Within rSCAN, rock-salt KBr (space group Fm-3m) (at 1 GPa) is found to have a directionally averaged hole effective mass (harmonic mean) of 1.267 mₑ. PtTaSe₂Te₂ (space group P2/m, no. 10) was studied in optB88-vdW, where its ΔH_f equals -0.36 eV per atom. Within MACE-MPA-0 (machine-learned potential), Ni₃CoTi₄Si₄ (space group Pm, no. 6) is found to have a bulk elastic modulus of 168 GPa. Within DFT (r2SCAN), SnSi₃ (space group P-4m2, no. 115) (+1.5% (001) biaxial strain) is found to have a mean atomic volume of 23.8 A^3/atom. Within SevenNet-l3i5 (machine-learned potential), a two-dimensional crystal of phosphorus (P) (isotropic in-plane strain of +1.6%) is found to have a strain energy of 3.637 meV/atom and an average in-plane stress σ_2D (+ tensile, − compressive) of 0.920 N/m. VPtGeSi (space group Pm, no. 6) was studied in DFT-PBEsol, where its unit-cell parameter a equals 5.714 Å, its cell length b equals 3.260 Å, its c lattice constant equals 6.397 Å, its ρ_calc equals 9.664 g cm⁻³, its mean nearest-neighbor separation equals 2.466 Å and its conventional unit-cell parameter β equals 91.04 °. Within HSE06@PBE, Al₂SeS (space group P-6m2, no. 187) (using the Ga₂SeS cell parameters) is found to have a theoretical E_g of 1.71 eV. In experiments on unstrained TaSe2 (P63/mmc), the volume is 21.58 Å³/atom (diffraction). Within optB88-vdW, TaSe2 (space group P63/mmc) (+1.5% biaxial strain in the (0001) plane) is found to have a mean atomic volume of 23.6 A^3/atom. LiBaF3 (space group Pm-3m) was studied in PBE+D4, where its mean atomic volume equals 13.0 A^3/atom. Within SevenNet-l3i5 (machine-learned potential), Al₅In₂ (space group I4/mmm, no. 139) (remark: without LO-TO splitting) is found to have a maximum zone-center phonon frequency (no LO-TO splitting) of 264 cm^-1. Within DFT-PBE, D022 titanium trialuminide is found to have a mean atomic volume of 15.9 A^3/atom. A two-dimensional crystal of MoWS₄ (isotropic in-plane strain of -0.75%) was studied in GLLB-SC (remark: doubtful), where its m_e* equals 0.47 mₑ. Within SevenNet-l3i5 (machine-learned potential), Rb₃Cs₃O₂Br₂ (space group Fmmm, no. 69) (-1.5% (001) biaxial strain) is found to have a mean atomic volume of 37.2 A^3/atom. Within DFT (r2SCAN), MnLaKO₄ (space group P4/nmm, no. 129) is found to have a net magnetization of 0.43 μB per atom. InScO3 (space group R32) was studied in revTPSS, where its theoretical E_g equals 2.81 eV. Experimentally, unstrained Sr3P2O8 (rhombohedral, R-3m) has a = 5.389, c = 19.79 Å (hexagonal axes). Experimentally, unstrained Sr3P2O8 (trigonal, R-3m) has a density of 4.53 g/cm³. α-Sr3P2O8 (space group R-3m) (+1.6% biaxial strain in the (0001) plane) was studied in DFT (LDA), where its unit-cell parameter a equals 5.392 Å, its c lattice constant equals 19.33 Å, its ρ_calc equals 4.635 g cm⁻³, its mean nearest-neighbor separation equals 1.749 Å, its shortest Sr–neighbor distance in the first coordination shell equals 2.373 Å and its longest Sr bond length in the first coordination shell equals 2.752 Å.